Simulation summary

Formula & Symmetry & System & expt. & Method & Remark & Result \\
\hline
LiAgClBr & P4/mmm, no. 123 & +2.4% biaxial strain in the (100) plane, other dimensions held & - & PBE0@PBE & - & calculated band-gap energy 3.4 eV \\
As$_3$N$_5$ & Imm2, no. 44 & -1.2% biaxial strain in the (100) plane & - & PBEsol+D3(BJ) & - & directionally averaged hole effective mass (harmonic mean) 1.338 m0 \\
hexagonal diamond Si & P6$_3$/mmc, no. 194 & +3.6% biaxial strain in the (0001) plane & - & spline MEAM (force field) & - & strain energy per atom 36.44 meV per atom; average in-plane stress (tensile positive) 7.783 GPa \\
BiSc$_2$F$_9$ & Cmmm, no. 65 & - & - & DFT-PBEsol & without LO-TO splitting & highest Γ-point phonon frequency 601 cm^-1 \\
TaMoS$_2$Se$_2$ & P-6m2, no. 187 & -3% biaxial strain in the (0001) plane & - & DFT (LDA) & doubtful: the average over energy may be far from the value at the Fermi level itself, and can even change the other way & density of electronic states g(E) within roughly 0.2 eV on either side of the Fermi level 0.617 states/eV per atom \\
LiCO$_2$ & P2$_1$/c, no. 14 & - & - & LAK & - & conduction-band effective mass 2.51 m0 \\
α-Sn & Fd-3m, no. 227 & - & volume 34.19 Å³/atom (diffraction) & DFT-PBEsol & - & mean atomic volume 35 Å³ per atom \\
fluorite-type MgF$_2$ & - & - & MgF2 (P42/mnm): band gap 12.4 eV (reflectance) & GW (G0W0 from PBE) & - & calculated minimum direct band gap 10.61 eV \\
Be$_2$InN$_2$Cl & P-6m2, no. 187 & - & - & SevenNet-l3i5+D3(BJ) (machine-learned potential) & - & mean atomic volume 11 Å³ per atom \\
Ti$_2$TaNbW$_4$ & P2/m, no. 10 & +0.75% uniaxial strain along [100] & - & DFT-PBEsol & - & cell parameter a 2.791 Å; unit-cell parameter b 8.945 Å; cell length c 5.242 Å; mass density 14.23 g/cm^3; mean nearest-neighbour distance 2.727 Å; shortest Ti nearest-neighbour distance 2.738 Å \\
SrZrPd$_4$Ga$_4$ & P4mm, no. 99 & -4.5% biaxial strain in the (001) plane & - & DFT-PBE & - & mean atomic volume 18 Å³ per atom \\
Ge$_9$Si & R3m, no. 160 & -1% uniaxial strain along [11-20] & - & DFT (LDA) & - & cell parameter a 3.955 Å; cell length c 48.47 Å; mass density 5.205 g/cm^3; mean nearest-neighbour distance 2.408 Å; shortest Si nearest-neighbour distance 2.381 Å; maximum first-shell bond length around silicon 2.408 Å \\
Pb$_2$TiSnO$_6$ & Amm2, no. 38 & +2.25% shear strain between [001] and [010] & - & DFT-PBE & - & mean nearest-neighbour distance 2.048 Å; shortest Ti nearest-neighbour distance 1.774 Å; maximum first-shell bond length around titanium 2.036 Å \\
Pb2STe & Pmm2 & +3% biaxial strain in the (100) plane, other dimensions held & - & DFT-PBE & - & conduction-band effective mass 0.15 m0 \\
V$_2$H & C2/m, no. 12 & -1.5% biaxial strain in the (001) plane & - & DFT-PBEsol & - & density of electronic states g(E) within roughly 0.2 eV on either side of the Fermi level 0.730 states/eV per atom; average electron speed at the Fermi level 3.433 10⁵ m/s \\
PdTe$_2$ & P-3m1, no. 164 & - & plasma energy 4.5 eV (roughly, in the basal plane, at a low temperature, from the optical conductivity's spectral weight, on a single crystal), plasma energy 4.5 eV (in the basal plane, 10 K, infrared reflectivity) & DFT-PBE & - & density of electronic states g(E) within roughly 0.2 eV on either side of the Fermi level 0.491 states/eV per atom; average electron speed at the Fermi level 6.348 10⁵ m/s; polarization-averaged intraband plasma energy 5.345 eV; free-carrier plasma energy in the ab plane 5.522 eV; Drude ħω_p (c-axis component) 4.973 eV; direction-averaged ρλ 13.81 10⁻¹⁶ Ω m² \\
Li2TaNbO6 & R3 & +1.5% shear strain between [11-20] and [0001] & - & DFT (LDA) & - & directionally averaged hole effective mass (harmonic mean) 1.899 m0 \\
Ta$_2$W$_2$Mo$_3$ & C2/m, no. 12 & -0.8% biaxial strain in the (001) plane & - & DFT-PBEsol & - & density of electronic states g(E) within roughly 0.2 eV on either side of the Fermi level 0.444 states/eV per atom; strain energy per atom 2.797 meV per atom; average in-plane stress (tensile positive) -3.272 GPa \\
W2Ni & I4/mmm & - & - & DFT-PBEsol & - & mass density 16.68 g/cm^3; mean nearest-neighbour distance 2.642 Å; cell parameter a 3.194 Å; cell length c 8.318 Å; average of the 8 shortest interatomic distances from the Ni site 2.642 Å \\
rock salt HfN & - & -0.8% biaxial strain in the (001) plane & - & DFT-r2SCAN & - & density of electronic states g(E) within roughly 0.2 eV on either side of the Fermi level 0.293 states/eV per atom; average electron speed at the Fermi level 11.20 10⁵ m/s; strain energy per atom 3.219 meV per atom; average in-plane stress (tensile positive) -5.714 GPa \\
ZrN & P6$_3$/mmc, no. 194 & - & ZrN (NaCl type, Fm-3m): density 7.349 g/cm³ (X-ray density) & DFT-PBE & - & cell parameter a 3.185 Å; cell length c 5.481 Å; mass density 7.258 g/cm^3; mean nearest-neighbour distance 2.293 Å; shortest N nearest-neighbour distance 2.293 Å; maximum first-shell bond length around nitrogen 2.293 Å \\
In$_2$VCS & P-6m2, no. 187 & - & - & HSEsol & - & magnetization M 0.2 Bohr magnetons per atom \\
SnSi4C5 & R3m & -0.5% biaxial strain in the (0001) plane & - & GFN1-xTB (tight binding) & - & calculated band-gap energy 1.8 eV \\
Sb$_2$S$_3$ & - & nanosheet, -0.8% uniaxial strain along a shortest lattice vector & - & BLYP & - & electron affinity χ 4.9 eV \\